Benchmark for NaBi (P4/mmm)

Formation energy
- calculated, vdW-DF-cx: -0.323 eV/atom
- calculated, r²SCAN+rVV10: -0.387 eV/atom
- calculated, MACE-MPA-0 (machine-learned potential): -0.324 eV/atom
- calculated, PET-MAD-S 1.6 (machine-learned potential): -0.392 eV/atom
- calculated, PET-OMat-S (machine-learned potential): -0.289 eV/atom
- calculated, optB88-vdW: -0.323 eV/atom
- calculated, AM05: -0.315 eV/atom
- calculated, SevenNet-l3i5 (machine-learned potential): -0.313 eV/atom
- calculated, PET-OMAD-S (machine-learned potential): -0.316 eV/atom
- calculated, SCAN: -0.375 eV/atom
- calculated, PBE+D3: -0.301 eV/atom
- calculated, DFT (PBEsol): -0.314 eV/atom
- calculated, DFT (r2SCAN): -0.387 eV/atom
- calculated, DFT (PBE): -0.307 eV/atom
- measured: -63.5 kJ/mol, or -0.329 eV/atom (formation enthalpy, powder)

Density
- calculated, r²SCAN+rVV10: 6.95 g/cm³
- calculated, DFT (PBEsol): 6.93 g/cm³
- calculated, vdW-DF-cx: 6.83 g/cm³
- calculated, DFT (PBE): 6.617 g/cm³
- calculated, DFT (r2SCAN): 6.82 g/cm³
- measured: 6.65 g/cm³ (X-ray)

Lattice constant c
- calculated, DFT (r2SCAN): 4.838 Å
- calculated, DFT (PBE): 4.91 Å
- calculated, DFT (PBEsol): 4.844 Å
- measured: 4.81 Å (NaBi type)
- measured: 4.8 Å (tetragonally distorted CsCl (AuCu type))
- measured: 4.82 Å (tetragonal)

Band gap
- calculated, vdW-DF-cx: 0.00 eV
- calculated, r²SCAN+rVV10: 0.00 eV
- calculated, WC: 0.00 eV
- calculated, LDA+SOC: 0.00 eV
- calculated, DFT-LDA: 0.00 eV
- calculated, optB88-vdW: 0.00 eV
- calculated, revPBE: 0.00 eV
- calculated, vdW-DF2: 0.00 eV
- calculated, PBEsol+SOC: 0.00 eV
- calculated, DFT (PBEsol): 0.00 eV
- calculated, r²SCAN+SOC: 0.00 eV
- calculated, hybrid DFT (HSE06): 0.00 eV
- calculated, DFT (PBE): 0.00 eV
- calculated, DFT (r2SCAN): 0.00 eV
- measured: 0 eV (a metal, no gap)

Superconducting temperature
- calculated, PBEsol + SOC, by McMillan's formula: 0.41 K
- calculated, anisotropic Eliashberg theory in PBEsol: 4.2 K
- calculated, PBEsol + SOC: 0.37 K
- calculated, PBEsol + SOC, by Allen and Dynes formula: 0.42 K
- calculated, isotropic Eliashberg theory in PBEsol: 2.5 K
- measured: 2.25 K (L1_0)
- measured: 2.22 K
- measured: 2.2 K (half of normal resistance lost)
- measured: 2.15 K (by heat capacity, on a sample quenched from the melt and annealed)

Lattice constant a
- calculated, DFT (PBE): 3.443 Å
- calculated, DFT (r2SCAN): 3.414 Å
- calculated, DFT (PBEsol): 3.387 Å
- measured: 3.47 Å (NaBi type)

Debye temperature
- calculated, r²SCAN+rVV10: 165 K
- calculated, PET-OMAD-S (machine-learned potential): 161.7 K
- calculated, SevenNet-0 (machine-learned potential): 117.6 K
- calculated, r²SCAN+SOC: 147 K
- calculated, DFT (PBE): 162.6 K
- calculated, optB88-vdW: 162.1 K
- calculated, PW91: 163.6 K
- calculated, DFT (PBEsol): 172 K
- measured: 140 K (tetragonal, calorimetric, low-temperature heat capacity)

Electron-phonon coupling
- calculated, linear response in PBEsol: 0.88
- calculated, PBEsol + SOC: 0.47
- measured: 0.62 (tetragonal, by McMillan's formula, heat capacity with McMillan formula)